Simulation summary

As measured, Bi1 Si1 Te3 (R-3) has a thermal conductivity of 1.01 W/(m K) (polycrystal, 310 K, less the electrons' part). Bi1 Si1 Te3 in R-3, No. 148 (at 300 K) was studied in r2SCAN+rVV10, where its lattice thermal conductivity κ_L in the a direction equals 2.8 W m⁻¹ K⁻¹, its κ_L along b equals 2.8 W m⁻¹ K⁻¹ and its lattice thermal conductivity along [001] equals 0.74 W m⁻¹ K⁻¹. Within r2SCAN+rVV10, Al2 Ca1 Se4 in Cccm, No. 66 (at 300 K) is found to have a κ_L of 2.3 W m⁻¹ K⁻¹, a lattice thermal conductivity without isotope scattering of 2.4 W m⁻¹ K⁻¹, a phonon thermal conductivity for a grain size of 100 nm of 1.8 W m⁻¹ K⁻¹, a thermal diffusivity of the lattice of 1.5 mm²/s, a constant-volume heat capacity of 1.52 MJ/(m³ K) and an anharmonic linewidth/frequency (heat-capacity-weighted, %) of 1.9. NaMnCrF6 in P321 (at 300 K) was studied in r2SCAN+U, where its κ_L equals 2.1 W m⁻¹ K⁻¹, its lattice thermal conductivity without isotope scattering equals 2.1 W m⁻¹ K⁻¹, its phonon thermal conductivity for a grain size of 100 nm equals 1.8 W m⁻¹ K⁻¹, its thermal diffusivity of the lattice equals 0.79 mm²/s, its constant-volume heat capacity equals 2.70 MJ/(m³ K) and its anharmonic linewidth/frequency (heat-capacity-weighted, %) equals 3.3. Al1 Cr3 Mn2 Se8 in R-3m, No. 166 (at 300 K) was studied in r2SCAN, where its κ_L equals 9.6 W m⁻¹ K⁻¹, its lattice thermal conductivity without isotope scattering equals 9.9 W m⁻¹ K⁻¹, its phonon thermal conductivity for a grain size of 100 nm equals 4.8 W m⁻¹ K⁻¹, its thermal diffusivity of the lattice equals 5.4 mm²/s, its constant-volume heat capacity equals 1.78 MJ/(m³ K) and its anharmonic linewidth/frequency (heat-capacity-weighted, %) equals 0.70. o-zirconium(IV) nitride (at 300 K) was studied in r2SCAN, where its lattice thermal conductivity κ_L in the a direction equals 3.0 W m⁻¹ K⁻¹, its κ_L along b equals 8.0 W m⁻¹ K⁻¹ and its lattice thermal conductivity along [001] equals 4.0 W m⁻¹ K⁻¹. Within r2SCAN, fergusonite gadolinium niobate (at 600 K) is found to have a lattice thermal conductivity κ_L in the a direction of 2.7 W m⁻¹ K⁻¹, a κ_L along b of 2.2 W m⁻¹ K⁻¹ and a lattice thermal conductivity along [001] of 2.7 W m⁻¹ K⁻¹. BaZn2Si2O7 in Cmcm (at 300 K) was studied in r2SCAN, where its κ_L equals 2.8 W m⁻¹ K⁻¹, its lattice thermal conductivity without isotope scattering equals 2.8 W m⁻¹ K⁻¹, its phonon thermal conductivity for a grain size of 100 nm equals 2.0 W m⁻¹ K⁻¹, its thermal diffusivity of the lattice equals 1.3 mm²/s, its constant-volume heat capacity equals 2.09 MJ/(m³ K) and its anharmonic linewidth/frequency (heat-capacity-weighted, %) equals 2.4. ordered FeSe0.5S1.5 in Pm, No. 6 (at 300 K) was studied in r2SCAN, where its κ_L equals 28 W m⁻¹ K⁻¹, its lattice thermal conductivity without isotope scattering equals 31 W m⁻¹ K⁻¹, its phonon thermal conductivity for a grain size of 100 nm equals 17 W m⁻¹ K⁻¹, its thermal diffusivity of the lattice equals 11 mm²/s, its constant-volume heat capacity equals 2.46 MJ/(m³ K) and its anharmonic linewidth/frequency (heat-capacity-weighted, %) equals 0.23. NaHoSe2 in R-3m (at 300 K) was studied in r2SCAN+rVV10, where its lattice thermal conductivity κ_L in the a direction equals 4.8 W m⁻¹ K⁻¹, its κ_L along b equals 4.8 W m⁻¹ K⁻¹ and its lattice thermal conductivity along [001] equals 1.7 W m⁻¹ K⁻¹. In experiments on ZnSe (F-43m), the thermal conductivity is 18 W/(m K) (polycrystal, CVD) and the thermal conductivity is 0.19 W/(cm K) (300 K, lattice part). Within r2SCAN, 6H-zinc(II) selenide (at 300 K) is found to have a lattice thermal conductivity κ_L in the a direction of 16 W m⁻¹ K⁻¹, a κ_L along b of 16 W m⁻¹ K⁻¹ and a lattice thermal conductivity along [001] of 13 W m⁻¹ K⁻¹. Within r2SCAN, YAgO2 in P63/mmc (at 600 K) is found to have a lattice thermal conductivity κ_L in the a direction of 6.2 W m⁻¹ K⁻¹, a κ_L along b of 6.2 W m⁻¹ K⁻¹ and a lattice thermal conductivity along [001] of 11 W m⁻¹ K⁻¹. BaGe2O5 in Cmce (at 600 K) was studied in r2SCAN, where its κ_L equals 2.5 W m⁻¹ K⁻¹, its lattice thermal conductivity without isotope scattering equals 2.6 W m⁻¹ K⁻¹, its phonon thermal conductivity for a grain size of 100 nm equals 2.1 W m⁻¹ K⁻¹, its thermal diffusivity of the lattice equals 0.82 mm²/s, its constant-volume heat capacity equals 3.10 MJ/(m³ K) and its anharmonic linewidth/frequency (heat-capacity-weighted, %) equals 3.8.